K2ZnPH in I4mm by r2SCAN meta-GGA -> formation energy -0.2 eV per atom
LuMn6GaSi5 in P4mm by r2SCAN meta-GGA -> magnetic moment 0.3 μB per atom
Sr5CaSn3 in Imm2 by r2SCAN meta-GGA -> magnetic moment 0.0 μB per atom
Y3HgN in Pm-3m by r2SCAN meta-GGA -> volume 22 Å³ per atom
Co2AlSi2 in P-3m1 by DFT (PBE) -> theoretical band gap 0.0 eV
Cs3YF6 in R-3 by HSE06 hybrid DFT -> theoretical least direct gap 8.32 eV
GdGaAl in Pnma by r2SCAN meta-GGA -> bulk modulus 79 GPa
Sc6AlSnB2 in Fm-3m by DFT (PBE) -> bulk modulus 82 GPa
Ti5Nb4Ga in R-3m by DFT (PBE) -> shear modulus 27 GPa, Young's modulus 77 GPa
NaLiPb2F6 in P3 by r2SCAN+rVV10 -> magnetic moment 0.0 μB per atom
HgMo6S8 Chevrel phase by a Pourbaix diagram (r2SCAN, with tabulated energies of ions and oxides) -> share of its atoms other than O and H that dissolve or leave as gas at pH 0 and 0 V 13 %, volume of the solids with oxygen that it turns into at pH 0 and 0 V, over its own 0.0, driving force to decompose in water at pH 0 and 0 V 0.24 eV per atom
LiCo2P2 in I4/mmm by r2SCAN meta-GGA -> formation energy -0.6 eV per atom
TlPb3BiO5 in P4/nmm by HSE06 hybrid DFT -> theoretical least direct gap 0.60 eV
TlBa2TaO6 in I4/m by r2SCAN+rVV10 -> formation energy -2.8 eV per atom
Cs6GaBi3 in P2_1/m by PET-OMAD, Reuss's bound at 300 K, on a structure that the potential relaxed and DFT didn't -> Reuss bulk modulus at 300 K by a learned potential 7.9 GPa
ScBeC in P6_3/mmc by DFT (PBE) -> magnetic moment 0.0 μB per atom
B2 CoGa in Pm-3m by DFT (PBE) -> formation energy -0.3 eV per atom; vs experiment: formation enthalpy = -71 kJ/mol, or -0.37 eV/atom (B2)
K2NiF4-type distrontium ruthenate by r2SCAN meta-GGA (remark: the magnetic order is undecided) -> magnetic moment 0.3 μB per atom
TlCrI3 in C2/c by r2SCAN meta-GGA -> magnetic moment 0.0 μB per atom
AgCo3CrSe5 in Cm by r2SCAN meta-GGA -> largest atomic moment 2.92 μB, magnetisation 0.00 T, lead of parallel spins over the best other order -110 meV per magnetic atom
CoFeAlO4 in Imma, start: HSE06 by G₀W₀@HSE06 -> band gap by G0W0 from HSE06 3.29 eV, least direct gap within one spin by G0W0 from HSE06 4.19 eV, splitting of the conduction edge between the spins by G0W0 from HSE06 1.82 eV, splitting of the valence edge between the spins by G0W0 from HSE06 0.90 eV
spinel MnFe2O4 in Fd-3m by r2SCAN+U+rVV10 -> largest atomic moment 3.98 μB, magnetisation 0.76 T, lead of parallel spins over the best other order -177 meV per magnetic atom; vs experiment: ordered moment = 4.6 μB (spinel, powder, for Mn, 4.2 K, mean over tetrahedral A site, about 81% Mn, rest Fe, neutron diffraction), saturation magnetisation = 0.515 T (298 K)
HfIrSn in F-43m by DFT (PBEsol) -> theoretical band gap 0.0 eV
Pa2Pt5In4 in R3m by r2SCAN meta-GGA -> formation energy -0.8 eV per atom